First-principles data

PET-OMAD-S (machine-learned potential) gives ZnNbPt2 in P4/mmm a G_VRH of 80.67 GPa, a Young's modulus (Voigt–Reuss–Hill average) of 213.2 GPa, an elastic stiffness coefficient c11 of 311.2 GPa, an elastic stiffness coefficient c12 of 111.5 GPa, an elastic stiffness coefficient c13 of 169.9 GPa and an elastic stiffness coefficient c33 of 266.6 GPa.

r2SCAN predicts that Sr1 Zn1 in Cmcm (in the unit cell of SrAl) has an electron-phonon coupling parameter of 0.524 and an electron MFP at 300 K of 5.220 nm.

PBEsol predicts that Ba2 Se5 Sr2 Te3 Ti2 in P1 has a static relative permittivity of 14.

evGW0@r2SCAN predicts that cubic GaN has a calculated E_g of 3.2 eV. In experiments on it, the band gap is 3.23 eV (β, 300 K, direct).

r2SCAN+rVV10+SOC gives As1 Be2 Ge2 P3 in C2 a harmonic average of the effective mass of holes over crystal directions of 0.238 m_0.

r2SCAN predicts that Hg2V2O7 in C2/m has a crystallographic density D_x of 6.275 g/cm3, an average nearest-neighbor distance of 1.812 Å, a cell parameter a of 7.291 Å, a c of 5.040 Å, a conventional-cell β of 103.6 degrees and a mean bond length between the Hg site and its 6 nearest neighbours of 2.369 Å.

PBEsol gives As3 In5 O3 in Pmm2 a formation energy per atom of -0.6 eV per atom.

r2SCAN predicts that Cd1 S1 Se1 Zn1 in P3m1 (biaxial ε_∥ = -2.4%, (0001) plane) has a calculated E_g of 1.6 eV. Experimentally, Cd0.5Zn0.5S0.5Se0.5 (wurtzite, P63mc) has a band gap of 2.43 eV (film, 300 K, optical transmission).

PET-OMat-S (machine-learned potential) gives Bi1 La1 O2 Te1 in I4mm (remark: without LO-TO splitting) a maximum zone-center phonon frequency (no LO-TO splitting) of 388 1/cm.

PBEsol predicts that Co3 Fe2 Pt1 in P4mm (remark: doubtful: it relaxed to a cell whose proportions differ from the given one's by over 8%) has a min. optical phonon freq. at Γ (imag. as negative) of 89.43 1/cm.

r2SCAN predicts that fluorite-type SiO₂ has a formation energy per atom of -1.7 eV per atom. As measured, SiO2 (phase not stated) has a formation enthalpy of -217.7 kcal/mol (298 K, crystalline).

HSE06+SOC gives Pt2 S5 Se1 Ti1 in P3m1 a calculated E_g of 0.5 eV.

SG4 gives Au1 Nb1 Ta1 in P4/nmm (in the unit cell of TaNbPd) a calculated E_g of 0.0 eV.

PET-OMat-S (machine-learned potential) predicts that F6 Mo1 Sr1 in P312 (+1.6% (112̄0) biaxial strain, out-of-plane dimension fixed) has an E_strain of 1.948 meV atom⁻¹ and a mean biaxial stress (tension positive) of 1.048 GPa.

mBEEF predicts that SrZrF6 in Fm-3m (remark: doubtful) has a harmonic average of the effective mass of holes over crystal directions of 6.395 m_0.

LDA predicts that K1 Li2 Rb1 Se2 in P4mm (biaxial ε_∥ = +1.5%, (110) plane) has an E_strain of 2.027 meV atom⁻¹ and a mean biaxial stress (tension positive) of 0.889 GPa.

WC predicts that Co1 Ge2 Ir1 La1 in I4̄m2 has a near-Fermi-level density of states (DOS, window half-width ≈ 0.2 eV) of 0.571 states/eV per atom.

PBEsol predicts that ordered MgAs₀.₅P₃.₅ in P1 (biaxial ε_∥ = +2%, (001) plane) has a volume of 20 A^3/atom.

MACE-MPA-0 (machine-learned potential) gives Au2 In1 Mg3 in P4/mmm a volume of 20 A^3/atom.

RPA@r2SCAN predicts that Ag1 H6 In1 Ru1 in P312 (remark: doubtful: it includes the strain energy of another functional's geometry) has a formation energy per atom of 0.2 eV per atom.

PET-MAD-S 1.6 (machine-learned potential) predicts that In7AsSb6 in R3m (remark: without LO-TO splitting) has a maximum zone-center phonon frequency (no LO-TO splitting) of 210 1/cm.

optB88-vdW gives H3 Li1 Zn1 in R3̄c a volume of 10 A^3/atom.

PBEsol predicts that Al1 As3 Ga3 P1 in Pmm2 (uniaxial [010] strain of +1.5%) has a volume of 22 A^3/atom.

MGGAC gives C6 Ge5 W1 in C222 a calculated E_g of 0.0 eV.

PBEsol gives NiAg2Si in I-4m2 a volume of 14 A^3/atom.

r2SCAN gives Cr1 Ta2 V3 in R3̄m a volume of 15 A^3/atom.

HSE06 predicts that Co1 Fe2 in Cmmm has a volume of 12 A^3/atom.

rVV10 gives Ag3 Pd2 in C2/m (remark: doubtful: it includes the strain energy of another functional's geometry) a formation energy per atom of 0.0 eV per atom.

PBEsol predicts that TiCu4Al in Cmmm has a bulk elastic modulus of 156 GPa.

PBEsol predicts that ordered Hf₀.₅Ti₀.₅O₂ in P2/c (remark: without LO-TO splitting) has a maximum zone-center phonon frequency (no LO-TO splitting) of 807 1/cm.

PBEsol predicts that Hg1 Mg2 S4 Zn1 in P4̄m2 has a static relative permittivity of 10.

MACE-MPA-0 (machine-learned potential) predicts that RbHI2 in I4/mcm has an elastic stiffness coefficient c44 of 3.89 GPa, a ν_VRH of 0.266, a polycrystalline longitudinal elastic wave velocity v_l of 2.163 km/s, a polycrystalline shear wave velocity of 1.221 km/s and a Debye temperature from elastic wave velocities of 118.7 K.